triclinic C24H32FeN8O4 [P-1, #2] by r2SCAN+rVV10 -> distance between the nearest hydrogen and carbon atoms 1.09 Å, distance between the nearest nitrogen and carbon atoms 1.17 Å, distance between the nearest carbon and oxygen atoms 1.23 Å, nearest-neighbour C–C distance 1.38 Å, distance between the nearest nitrogen and iron atoms 2.06 Å
monoclinic Tl3La2NpSe6 [C2/m, #12] by r2SCAN+rVV10 -> energy separation to the next valence band of the same spin 0.00 eV
monoclinic chromium triiodide by r2SCAN+U+rVV10 -> electric field gradient Vzz at Cr 0.22 ×10²¹ V/m², asymmetry parameter of the electric field gradient at Cr 0.50, abs(CQ) for Cr 0.783 MHz, position of the highest-frequency peak in the chromium NQR spectrum 0.408 MHz
FrNb(PO4)2 [C2/m] by DFT-r2SCAN -> electron m* (∥ b) 0.74 m_0, electron effective mass along the a axis 2.1 m_0, electron effective mass perpendicular to the ab plane 27 m_0
rhombohedral HgCo(CO3)2 [R-3, #148] by r2SCAN+U -> ΔHf -1.32 eV/atom
tetragonal ordered Ni7Ga0.5Al0.5 [P4/mmm, #123] by DFT-r2SCAN -> abs(CQ) for Al 0.480 MHz, position of the highest-frequency peak in the aluminum NQR spectrum 0.144 MHz
Rb3Ca2I2Cl5 [I4/mmm] by r2SCAN+rVV10 shifted to the HSE06 gap -> static refractive index n(0) 1.70, ε∞ 2.89, refractive index at 589 nm 1.73, birefringence Δn at long wavelengths 0.021, refractive-index anisotropy at 589 nm 0.024, Abbe value 34
monoclinic Zr2AlGe [P21/m, #11] by DFT-r2SCAN -> electron occupation of the 4d subshell per zirconium atom 3.1, centre of gravity of the occupied Zr 4d states with respect to the Fermi energy -1.74 eV, electron occupation of the 3p subshell per aluminum atom 2.3, centre of gravity of the occupied Al 3p states with respect to the Fermi energy -2.62 eV, electron occupation of the 4s subshell per germanium atom 1.2, centre of gravity of the occupied Ge 4s states with respect to the Fermi energy -9.24 eV
tetragonal Mg4MnTe4Se [I-4, #82] by r2SCAN+rVV10 -> single-crystal elastic constant C11 56.3 GPa, single-crystal elastic constant C12 32.3 GPa, single-crystal elastic constant C13 36.3 GPa, single-crystal elastic constant C33 52.4 GPa, single-crystal elastic constant C44 19.4 GPa, single-crystal elastic constant C66 15.3 GPa
trigonal MgThUO6 [P-31c, #163] by DFT-r2SCAN -> splitting between the lowest and second-lowest conduction bands 0.00 eV, hole effective mass 1.7 m_0, DOS effective mass m*_DOS (holes) 1.7 m_0, NV (300 K) 5.7e+19 cm^-3, energy offset between the first and second valence bands 0.28 eV
orthorhombic C8H7F3O [P212121, #19] by r2SCAN+rVV10 shifted to the HSE06 gap -> energy at which direct absorption first reaches 1 per micrometre 5.51 eV, calculated absorption threshold measured from the band-gap energy 0.35 eV, energy at which direct absorption first reaches 10 per micrometre 5.51 eV, 589 nm absorption coefficient due to k-conserving transitions 0.00 per μm, ideal solar cell efficiency for a 0.5 μm thick absorber with direct absorption only 0.0 %
monoclinic K3NdP2S8 [P21/c, #14] by r2SCAN+rVV10 -> atomic volume 25.7 Å³ per atom [expt.: volume = 26.24 Å³/atom (220 K, diffraction)]